fcc Co(1 1 1) slab, 4.0 Å thick film; DFT-PBEsol; E_vac − E_F 5.2 eV; vs lab value: Co (fcc, Fm-3m): work function 5 eV
GaHg in P2_13, cubic; PET-OMat-S (machine-learned potential); formation energy from the elements 0.1 eV per atom
B2 AuZn, In substitutional on Zn, site fraction 1/16; DFT-PBE; DOS near E_F (about ±0.4 eV) 0.241 states/eV per atom
HgMg4ZnS4Se2 in Cm, monoclinic; DFT-PBE; calculated maximum bandgap in the neighbourhood of the Fermi energy 1.485 eV; calculated E_gap (HOMO-LUMO) 1.485 eV
Al2AsBi(11-20) slab in R3m, rhombohedral, 8.4 Å thick film; revPBE; valence band maximum below the vacuum level 4.6 eV
HgCdSe2, (11-20) film, about 9 Å thick; DFT-PBE; conduction band minimum below the vacuum level 4.6 eV
Ga3PAs2(0 1 0) slab in Imm2, orthorhombic, 11.8 Å thick film; DFT-PBEsol; average nearest-neighbor distance 2.381 Å; film thickness (nucleus to nucleus) 10.36 Å; shortest interatomic distance d_min 2.328 Å
Li4H8O4Br3Cl in Pm; SevenNet-0 (machine-learned potential); formation energy from the elements -1.4 eV per atom
WN in P6_3mc, hexagonal, Ga substitutional on W, site fraction 1/18; DFT-PBEsol; DOS near E_F (about ±0.4 eV) 0.588 states/eV per atom
Cu(0 0 1) slab, 10.7 Å thick film; LDA (VWN) (remark: doubtful); DOS near E_F (about ±0.2 eV) 0.330 states/eV per atom
TaAs in P63/mmc; DFT-PBEsol; DOS near E_F (about ±0.4 eV) 0.327 states/eV per atom
NaCl-type BaTe(1 1 0) slab, 17.5 Å thick film; DFT-PBEsol (remark: doubtful: it includes the strain energy of another functional's geometry); surface energy 0.6 J/m2
ordered Ga0.6Al0.4Sb in R3m, rhombohedral; DFT-PBEsol; volume 29 Å³/atom
Sr2ZnBi2 in Ibam; DFT (LDA); DOS near E_F (about ±0.4 eV) 0.139 states/eV per atom
CdZnSe2 in P3m1; GLLB-SC; calculated minimum direct energy gap 1.610 eV; vs lab value: CdZnSe2 (alloy, F-43m): band gap 2.1 eV (experimental value quoted from Adachi's 2009 compilation)
Bi2FeRuO6 in R3, rhombohedral; DFT-PBE; calculated band-gap energy 0.0 eV
Rb2BiAsO6 in Fm-3m, cubic; DFT (LDA); incompressibility 74 GPa
HfNbZr2Ti2N6 in Pm, Sn substituting for Zr (site 1 of 2), 1 in 4; DFT-r2SCAN (remark: doubtful: it includes the strain energy of another functional's geometry); substitution energy E_sub 6.5 eV
Zr8C3N5 in Cm, monoclinic, B substitutional on C (site 2 of 3), site fraction 1/9; DFT-r2SCAN; substitution energy E_sub 1.0 eV
ordered Na0.5Li0.5TaO3 in R3, rhombohedral; DFT-PBEsol; volume 12 Å³/atom
InGaAl2N4 in Pm; PET-OMat-S (machine-learned potential); Γ-point frequency of the computational cell's topmost phonon branch 748.1 cm^-1; energy of mixing ΔE_mix (reference states: GaAlN2 and InAlN2, both in space group Pmn21) 20.37 meV atom⁻¹
2H-GeC(10-10) slab, H-terminated 14.0 Å slab; HSE06@PBE; conduction band minimum below the vacuum level 1.4 eV
TaNb2N3 in P-6m2, hexagonal; DFT (LDA); DOS near E_F (about ±0.4 eV) 0.114 states/eV per atom
Li16Nb2N8O in R-3, rhombohedral, neutral Li vacancy (next to 5 Li, 3 N and 1 O), 27-atom cell, chemical potentials of the pure elements; DFT-PBEsol (remark: doubtful: it includes the strain energy of another functional's geometry); E_f 2.6 eV